Computed values

[PBEsol] Ag2Cr3SeS5Te (P3): volume = 17.0 Å³/atom
[PBE] In4SbAs3 (Cm): volume = 31.3 Å³/atom
[PET-OMat-S (machine-learned potential)] Ni3RuAl4 (Im-3m): volume = 12.4 Å³/atom
[RPBE] CsRbPtCl6 (F-43m): volume = 32.1 Å³/atom
[MACE-MPA-0 (machine-learned potential)] Li2BaMgP2O8 (P-3): volume = 11.6 Å³/atom
[r2SCAN] InGa2B3N3P3 (P31m): volume = 12.4 Å³/atom
[PBE+D3(BJ)] Bi4Se3 (C2/m): volume = 29.8 Å³/atom; vs experiment: Bi4Se3 (R-3m): volume 30.08 Å³/atom (diffraction)
[LDA] NaTiAsCl (R3m): volume = 18.8 Å³/atom
[PET-OMat-S (machine-learned potential)] ordered Zr0.5Ti0.5O2 (Pnc2): volume = 11.7 Å³/atom
[PBE] Ru4CuAg3 (R-3m): volume = 15.0 Å³/atom
[PBE] ordered AlP0.5Sb0.5 (P3m1): volume = 25.2 Å³/atom
[SevenNet-0+D3(BJ) (machine-learned potential)] Sr2HfTiO6 (P4/mmm): volume = 13.0 Å³/atom
[PBE] L12-ordered CoPd3: volume = 14.5 Å³/atom
[rigid-ion Morse (force field)] ordered Si0.75Ge0.25O2 (C2): volume = 14.5 Å³/atom
[PBEsol] ordered In0.5Al0.5P (Pmn21): volume = 22.7 Å³/atom
[PET-MAD-S 1.6 (machine-learned potential)] Pb4SnSeS4 (Imm2): volume = 26.9 Å³/atom
[CHGNet 0.3.0 (machine-learned potential)] FeNiB2 (Amm2): volume = 8.0 Å³/atom
[PBE] cubic rubidium sulfide: volume = 40.0 Å³/atom; vs experiment: volume 37.31 Å³/atom (diffraction)
[GFN1-xTB (tight binding)] Ge3Sn5 (Cm): volume = 30.3 Å³/atom
[Stillinger-Weber (force field)] Cd3Hg3Se2STe3 (Cm): volume = 30.3 Å³/atom
[PBEsol] CrGe2Se2S (Immm): volume = 19.5 Å³/atom
[PET-MAD-S 1.6+D3(BJ) (machine-learned potential)] GeSi2N4 (P21/m): volume = 10.9 Å³/atom
[PET-MAD-S 1.6 (machine-learned potential)] LaCu2Si2 (I4/mmm): volume = 16.9 Å³/atom
[r2SCAN] bismuth oxytelluride (I4/mmm): volume = 20.3 Å³/atom